Q: What does GFN1-xTB (tight binding) give for In4BPAs4 (space group I4mm)?
A: The mean atomic volume is 18.4 Å3/atom.

Task: estimate the DFT (LDA) result for MnAuSb (space group P4/nmm, No. 129).
Answer: mean atomic volume 19.3 Å3/atom
As measured, MnAuSb (F-43m) has a volume of 21.58 Å³/atom (diffraction).